BaScP (P4/nmm), (101) surface, 7.8 Å film by GGA-PBEsol → density of states within about 0.2 eV of the Fermi energy 1.413 states/eV per atom
PdNi6 (R-3m) by MACE-MPA-0 (machine-learned potential) (remark: without LO-TO splitting) → highest-frequency Γ mode without LO–TO splitting 273 1/cm
Sb4SSeTe4 (R3m), As_{S}, 1 of 4 replaced by r2SCAN+D3(BJ) → cell parameter a 4.164 Å, cell length c 59.81 Å, average distance from the impurity site to the 6 nearest atoms 2.924 Å, volume change per atom -0.781 %
Co3AlSi5 (C2/c), (100) surface, 11.4 Å film by HSE → calculated energy band gap 0.00 eV
B11 TiAu (P4/nmm), Hf_{Au}, 1 of 16 replaced by r2SCAN+SOC (remark: doubtful: it includes the strain energy of another functional's geometry) → substitution energy 1.54 eV
Sc5CuZn4 (P4/mmm), (101) surface, 9.6 Å film by optPBE-vdW → density of states within about 0.2 eV of the Fermi energy 1.081 states/eV per atom
filled beta-Mn-type Mo3Pd2N, (001) surface plane, 8.5 Å thick film by HSE03 → calculated energy band gap 0.00 eV
BaMgB2O5 (C2), Rb_{Ba}, 1 of 6 replaced by r²SCAN → net μ_spin per cell 1 Bohr magnetons, largest on-site spin moment 0.075 Bohr magnetons
In3GaP2As2 (P-4m2), Pb_{In} (site 3 of 3), 1 of 12 replaced by SOGGA → calculated energy separation between the highest filled and lowest empty states 0.000 eV
hexagonal WC (P-6m2), vanadium dopant on a W site, 1 of 18 replaced by r²SCAN → cell parameter a 2.907 Å, cell length c 2.829 Å, average distance from the impurity site to the 6 nearest atoms 2.185 Å, volume change per atom -0.583 %
Cd3Zn2S5 (Imm2) by HSE → average volume per atom 23.1 Å^3/atom
Mg2Pt (I4/mcm), (101) surface plane, 14.7 Å thick film by r2SCAN+SOC (remark: doubtful) → density of states within about 0.2 eV of the Fermi energy 0.337 states/eV per atom
In2SbAsS6Se2 (P1) by r²SCAN → m_h* (harmonic average over directions) 0.998 mₑ, mixing enthalpy with respect to P1 InAsS3Se and P1 InSbS3Se 1.931 meV per atom
Ga2AlN2As (Pm), neutral N vacancy (site 1 of 4), 24-atom cell by r²SCAN → mean outward relaxation of the nearest neighbours around the defect 0.000 Å, maximum host-atom displacement 0.308 Å
In3Ga2P2As3 (Cm), (010) surface plane, 4.1 Å thick film by r2SCAN+D3(BJ)-ATM → surface formation energy 0.62 J/m²
SrLa2HfO6 (R3), neutral V_{La} (site 1 of 2), 40-atom cell, μ_i = μ_i(pure element) by HSE (remark: doubtful: it includes the strain energy of another functional's geometry) → ΔE_f 12.43 eV
Sc2Co12P7 (P-6), neutral Co_{Sc} (12-fold site), calculated in a cell of 42 atoms by r²SCAN (remark: doubtful: the average over energy may be far from the value at the Fermi level itself, and can even change the other way) → density of states within about 0.4 eV of the Fermi energy 0.507 states/eV per atom, spin polarisation in the vicinity of the Fermi level -5.18 %
RhZn2Al6 (P-62m), (10-10) surface plane, 18.4 Å thick film by GGA-PBEsol → workfunction 4.54 eV
Cu3PSe4 (Pmn21), Co substituting for Cu (site 2 of 2), 1 in 12 by HSE (remark: doubtful: the result may owe much to the strain of another method's geometry) → calculated widest DOS gap near the Fermi level E_F 0.925 eV, calculated energy separation between the highest filled and lowest empty states 0.925 eV [observed: undoped Cu3PSe4 (Pmn21): band gap = 1.35 eV (optical band gap)]
Mn5Si3-type Nb5Si3, Fe_{Si}, 1 of 12 replaced by DFT-LDA → density of states within about 0.4 eV of the Fermi energy 0.738 states/eV per atom
Y2GaTe (R-3m), Lu_{Y}, 1 of 14 replaced by HSE → substitution energy 0.32 eV
CuBC4N4 (P-43m), Co_{Cu}, 1 of 4 replaced by r²SCAN → net μ_spin per cell 2 Bohr magnetons, largest on-site spin moment 1.982 Bohr magnetons
Au6CuIn2 (P42/mnm) by BEEF-vdW → density of states within about 0.4 eV of the Fermi energy 0.255 states/eV per atom
K2MnH6 (Fm-3m), (110) surface plane, 8.6 Å thick film by HSE → geometric slab thickness excluding atomic radii 7.864 Å, min. internuclear distance 1.635 Å
Mg6Te5Se (C2/m) by r²SCAN (remark: doubtful) → effective mass of electrons 0.24 mₑ
La2ScRh4P3 (P-4m2), As_{P} (8-fold site), 1 of 12 replaced by HSE → density of states within about 0.4 eV of the Fermi energy 0.356 states/eV per atom
HfZrN2 (P-6m2) by DFT-LDA → E_form -2.16 eV/atom
CaCu2P2 (I4/mmm), As_{P}, 1 of 18 replaced by GGA-PBEsol → substitution energy 0.31 eV
Y3Ge2 (P4/mbm), (100) surface plane, 7.5 Å thick film by r2SCAN+D3(BJ) → workfunction 3.05 eV
Y2NiAl4Si2 (I4/mmm), neutral Ni_{Si}, 36-atom cell, μ_i = μ_i(pure element) by r2SCAN+rVV10 (remark: doubtful: it includes the strain energy of another functional's geometry) → ΔE_f 0.20 eV
TiMnRhCo (F-43m), (110) surface plane, 6.3 Å thick film by AM05 → workfunction 4.27 eV
Co2Pt3 (I4/mmm) by GGA-PBEsol (remark: without LO-TO splitting) → highest-frequency Γ mode without LO–TO splitting 262 1/cm